Calculated properties

omeiite (OsAs2) [Pnnm] by PET-OMAD-S (machine-learned potential) -> mean lattice thermal conductivity at 300 K 24.07 W/(m K), mean lattice thermal conductivity at 300 K with a single isotope of each element 24.33 W/(m K)
zinc-blende GaP [F-43m] by r2SCAN -> volume 20.6 Å³ per atom [expt.: volume = 20.24 Å³/atom (diffraction)]